Calculations on VN (Fm-3m) (on the lattice of NbN) with WC yield a near-Fermi-level density of states (DOS, window half-width ≈ 0.2 eV) of 1.282 states/eV per atom, an average Fermi velocity of 2.864 10⁵ m/s, a spin polarization ratio near the Fermi energy of 49.99 % and a largest single-site spin moment (m_max) of 0.774 Bohr magnetons. Calculations on ScInGeS (P3m1, no. 156) with RPBE yield a near-Fermi-level density of states (DOS, window half-width ≈ 0.2 eV) of 0.187 states/eV per atom and an average Fermi velocity of 2.709 10⁵ m/s. With rev-vdW-DF2, we obtain for BaPbNb2O6 (P4/mmm, no. 123) (under 10 GPa pressure) a near-Fermi-level density of states (DOS, window half-width ≈ 0.2 eV) of 0.278 states/eV per atom. With DFT (PBE), we obtain for TiSi (Fm-3m) a near-Fermi-level density of states (DOS, window half-width ≈ 0.2 eV) of 0.304 states/eV per atom and an average Fermi velocity of 3.407 10⁵ m/s. Calculations on S (C2/m) with DFT (PBE) (remark: doubtful: the k-mesh, or the interpolation on it, may be too coarse) yield a near-Fermi-level density of states (DOS, window half-width ≈ 0.2 eV) of 0.164 states/eV per atom and an average Fermi velocity of 5.708 10⁵ m/s. Calculations on full-Heusler TiCo2Sn (under 4.5 GPa pressure) with DFT (PBE) (remark: doubtful) yield a near-Fermi-level density of states (DOS, window half-width ≈ 0.2 eV) of 0.314 states/eV per atom. With DFT (PBE), we obtain for NbWO4 (Cmmm, no. 65) ((001) plane strained biaxially by +1.6%, remaining dimensions unchanged) (remark: doubtful: the average over energy may be far from the value at the Fermi level itself, and can even change the other way) a near-Fermi-level density of states (DOS, window half-width ≈ 0.2 eV) of 0.518 states/eV per atom. Calculations on Pt3Cd3Sn2 (Pm, no. 6) (uniaxial [001] strain of +3%) with DFT (PBE) yield a near-Fermi-level density of states (DOS, window half-width ≈ 0.2 eV) of 0.334 states/eV per atom, an elastic strain energy of 1.736 meV atom⁻¹ and a longitudinal stress in uniaxial tension (+) or compression (−) of 0.777 GPa. Calculations on PdPb2 (I4/mcm, no. 140) with DFT (PBE) yield a near-Fermi-level density of states (DOS, window half-width ≈ 0.2 eV) of 0.490 states/eV per atom. Calculations on ZnCu2SnO5 (P3m1) with rev-vdW-DF2 yield a near-Fermi-level density of states (DOS, window half-width ≈ 0.2 eV) of 0.552 states/eV per atom, a spin polarization ratio near the Fermi energy of -29.65 % and a largest single-site spin moment (m_max) of 0.235 Bohr magnetons. With revPBE, we obtain for Mo3CrN4 (P2/m) (+1% biaxial strain in the (001) plane) (remark: doubtful) a near-Fermi-level density of states (DOS, window half-width ≈ 0.2 eV) of 0.530 states/eV per atom. Calculations on HfC (Fm-3m) (on the lattice of TaC) with PBE+SOC yield a near-Fermi-level density of states (DOS, window half-width ≈ 0.2 eV) of 0.119 states/eV per atom, a Voigt–Reuss–Hill shear modulus of 235.0 GPa, a Young's modulus (Voigt–Reuss–Hill average) of 578.8 GPa, a C11 of 780.4 GPa, a C12 of 148.3 GPa and a C44 of 192.5 GPa. When unstrained HfC (B1 NaCl, Fm-3m) is measured, the C12 is 114 GPa (298 K) and the C44 is 180 GPa (298 K). When unstrained HfC (Fm-3m) is measured, the shear modulus is 193 GPa (polycrystal, 298 K, C/Hf 0.967, adjusted to zero porosity) and the C11 is 500 GPa. When unstrained HfC (rock salt, Fm-3m) is measured, the Young's modulus is 424 GPa. Calculations on Zr2N (P42/mnm, no. 136) (+3.6% uniaxial deformation along [001], cell otherwise fixed) with SCAN yield a near-Fermi-level density of states (DOS, window half-width ≈ 0.2 eV) of 0.482 states/eV per atom. Calculations on C54 titanium disilicide (Fddd, no. 70) (uniaxial [010] strain of +2%) with DFT-LDA yield a near-Fermi-level density of states (DOS, window half-width ≈ 0.2 eV) of 0.373 states/eV per atom, an elastic strain energy of 5.388 meV atom⁻¹ and a longitudinal stress in uniaxial tension (+) or compression (−) of 6.221 GPa. Calculations on Co2CuAl (P-6m2, no. 187) with WC yield a near-Fermi-level density of states (DOS, window half-width ≈ 0.2 eV) of 1.183 states/eV per atom, an average Fermi velocity of 2.060 10⁵ m/s, a spin polarization ratio near the Fermi energy of -56.33 % and a largest single-site spin moment (m_max) of 1.204 Bohr magnetons. With DFT (PBE), we obtain for PtNiSi4 (R-3m, no. 166) a near-Fermi-level density of states (DOS, window half-width ≈ 0.2 eV) of 0.335 states/eV per atom. Calculations on Pt5PdGe2Si (Amm2, no. 38) ((001) plane strained biaxially by +2.4%, remaining dimensions unchanged) with DFT (PBEsol) yield a near-Fermi-level density of states (DOS, window half-width ≈ 0.2 eV) of 0.226 states/eV per atom, an elastic strain energy of 21.43 meV atom⁻¹ and an average in-plane stress (tensile positive) of 9.113 GPa. With revPBE, we obtain for InAuSb2 (R3m) a near-Fermi-level density of states (DOS, window half-width ≈ 0.2 eV) of 0.659 states/eV per atom and an average Fermi velocity of 5.719 10⁵ m/s. With DFT-LDA, we obtain for HgSnSe2 (R-3m, no. 166) a near-Fermi-level density of states (DOS, window half-width ≈ 0.2 eV) of 0.395 states/eV per atom and an average Fermi velocity of 6.408 10⁵ m/s. With DFT (PBEsol), we obtain for Mg2HgZnS4 (P4mm, no. 99) a near-Fermi-level density of states (DOS, window half-width ≈ 0.2 eV) of 0.085 states/eV per atom. Calculations on GeAs2S2Te2 (I-4m2, no. 119) with DFT (PBE) yield a near-Fermi-level density of states (DOS, window half-width ≈ 0.2 eV) of 0.535 states/eV per atom. With DFT (PBEsol), we obtain for chromium(III) selenide (R-3, no. 148) (uniaxial [0001] strain of +2.25%) a near-Fermi-level density of states (DOS, window half-width ≈ 0.2 eV) of 0.153 states/eV per atom, a largest single-site spin moment (m_max) of 2.540 Bohr magnetons, an elastic strain energy of 1.796 meV atom⁻¹ and a longitudinal stress in uniaxial tension (+) or compression (−) of 1.449 GPa. Experimentally, unstrained Cr2Se3 (R-3) has an ordered moment of 2.6 μB (for Cr, 6.5 K, quoted from the magnetic structure study of Adachi et al.). Calculations on LaNiAl (P-62m, no. 189) with DFT (PBEsol) yield a near-Fermi-level density of states (DOS, window half-width ≈ 0.2 eV) of 0.755 states/eV per atom. With LDA (VWN), we obtain for ReFePtNi (Pmmm, no. 47) (same cell size and shape as MnFePtNi) a near-Fermi-level density of states (DOS, window half-width ≈ 0.2 eV) of 1.674 states/eV per atom, a spin polarization ratio near the Fermi energy of -2.01 % and a largest single-site spin moment (m_max) of 1.780 Bohr magnetons.